DFT results

Task: estimate the r²SCAN+D3(BJ) result for SnTiSe4 (C2).
Answer: volume per atom 24 Å³ per atom

Task: estimate the PET-OMat-S+D3(BJ) (machine-learned potential) result for orthorhombic RbKS (Pnma).
Answer: volume per atom 32 Å³ per atom

Q: What does DFT (r2SCAN) give for monoclinic Bi$_2$WO$_6$ (C2/m) (-3% strain applied along the [010] axis)?
A: The volume per atom is 14 Å³ per atom.
Experimentally, unstrained Bi2WO6 (C2/m) has a volume of 14.40 Å³/atom (diffraction).

Task: estimate the DFT (PBEsol) result for Sc2GaSb (Cmcm) (-2.4% uniaxial strain along [001]).
Answer: volume per atom 22 Å³ per atom

Task: estimate the DFT (PBEsol) result for CaPdCuGa2 (I-4m2).
Answer: volume per atom 18 Å³ per atom

Task: estimate the DFT-LDA result for LuSeCl (Pmmn).
Answer: volume per atom 25 Å³ per atom

Task: estimate the DFT (r2SCAN) result for trigonal Ti$_3$TaAl$_2$C$_2$ (P3m1) (biaxial ε$_∥$ = +0.75%, (10$\bar{1}$0) plane).
Answer: volume per atom 14 Å³ per atom

Task: estimate the DFT (PBEsol) result for tetragonal In$_2$Cu$_2$BiSb (P$\bar{4}$m2) (at 1 GPa).
Answer: volume per atom 22 Å³ per atom

Q: What does r²SCAN+rVV10 give for hexagonal Mn$_3$Sn (P6$_3$/mmc)?
A: The volume per atom is 16 Å³ per atom.
Experimentally, Mn3Sn (P63/mmc) has a volume of 15.77 Å³/atom (diffraction).

Q: What does DFT (PBEsol) give for orthorhombic Ga$_5$Al$_3$As$_8$ (Amm2)?
A: The volume per atom is 23 Å³ per atom.

Q: What does SevenNet-l3i5 (machine-learned potential) give for tetragonal BaYMn$_4$P$_4$ (P4/mmm) (at 1.5 GPa)?
A: The volume per atom is 16 Å³ per atom.

Task: estimate the DFT (PBEsol) result for tetragonal CaCu$_6$Si$_2$ (P4/mmm).
Answer: volume per atom 14 Å³ per atom

Q: What does DFT (PBEsol) give for monoclinic SrGe$_5$Te$_6$ (C2/m)?
A: The volume per atom is 28 Å³ per atom.

Q: What does DFT (PBEsol) give for WC-type VC?
A: The volume per atom is 9 Å³ per atom.
As measured, VC (Fm-3m) has a volume of 9.14 Å³/atom (diffraction).

Task: estimate the DFT (PBEsol) result for trigonal CdMg$_5$S$_5$Se (P3m1).
Answer: volume per atom 23 Å³ per atom

Q: What does DFT-LDA give for rhombohedral ZnAs$_2$Te (R3m) (biaxial ε$_∥$ = +0.5%, (0001) plane)?
A: The volume per atom is 25 Å³ per atom.

Q: What does SevenNet-0 (machine-learned potential) give for cubic Co$_7$Cu (Fm$\bar{3}$m)?
A: The volume per atom is 11 Å³ per atom.

Task: estimate the DFT (PBEsol) result for W2SO5 (P4mm) (remark: doubtful: it relaxed to a cell whose proportions differ from the given one's by over 8%).
Answer: volume per atom 18 Å³ per atom

Q: What does SOGGA11-X give for tetragonal CsRbOsO$_4$ (I$\bar{4}$)?
A: The volume per atom is 27 Å³ per atom.

Task: estimate the DFT (r2SCAN) result for tetragonal Ba$_2$Ag$_4$CuGe$_3$ (P$\bar{4}$m2) (biaxial ε$_∥$ = +1%, (001) plane).
Answer: volume per atom 23 Å³ per atom

Q: What does DFT (PBEsol) give for tetragonal Rh$_4$AuMg$_3$ (P4/mmm)?
A: The volume per atom is 15 Å³ per atom.

Q: What does PET-MAD-S 1.6 (machine-learned potential) give for D022 NbPd$_3$ (I4/mmm) (biaxial ε$_∥$ = +2.4%, (001) plane)?
A: The volume per atom is 16 Å³ per atom.
Experimentally, unstrained NbPd3 (I4/mmm) has a volume of 15.01 Å³/atom (diffraction).

Task: estimate the hybrid DFT (HSE06) result for chalcopyrite CuInTe$_2$ (-0.75% strain applied along the [001] axis).
Answer: volume per atom 30 Å³ per atom
Measurements on unstrained CuInTe2 (I-42d) find a volume of 29.33 Å³/atom (diffraction).

Q: What does DFT (PBEsol) give for orthorhombic La$_2$Pt$_3$Zn$_3$ (Amm2)?
A: The volume per atom is 20 Å³ per atom.

Q: What does DFT (PBEsol) give for Mg6Si2NF (Fm-3m) (+0.8% biaxial strain in the (111) plane)?
A: The volume per atom is 16 Å³ per atom.

Q: What does DFT (r2SCAN) give for tetragonal TaW$_4$Cr$_4$ (I4/mmm) (at 3 GPa)?
A: The volume per atom is 14 Å³ per atom.

Task: estimate the DFT (r2SCAN) result for monoclinic Cu$_2$B$_2$S$_3$Se (Pc) (-1.5% strain applied along the [100] axis).
Answer: volume per atom 15 Å³ per atom

Task: estimate the r²SCAN+D3(BJ) result for orthorhombic C$_7$H$_{13}$Cl$_2$N (P2$_1$2$_1$2$_1$) (at 1 GPa).
Answer: volume per atom 9 Å³ per atom
Experimentally, C7H13Cl2N (P212121) at ambient pressure has a volume of 9.96 Å³/atom (293 K, diffraction).

Q: What does DFT (PBEsol) give for SrLaCu2Ge12 (I4/mmm) (-0.5% biaxial strain in the (100) plane)?
A: The volume per atom is 20 Å³ per atom.

Q: What does PET-OMAD-S (machine-learned potential) give for cubic GeHf$_5$N$_8$ (F$\bar{4}$3m)?
A: The volume per atom is 12 Å³ per atom.

Task: estimate the MACE-MPA-0+D3(BJ) (machine-learned potential) result for Sb2Se2Te (R-3m) (at 1 GPa).
Answer: volume per atom 27 Å³ per atom
As measured, Sb2Se2Te (R3m) at ambient pressure has a volume of 28.79 Å³/atom (diffraction).

Q: What does SevenNet-l3i5 (machine-learned potential) give for trigonal ScInAlN$_3$ (P3m1) (-1.2% strain applied along the [0001] axis)?
A: The volume per atom is 14 Å³ per atom.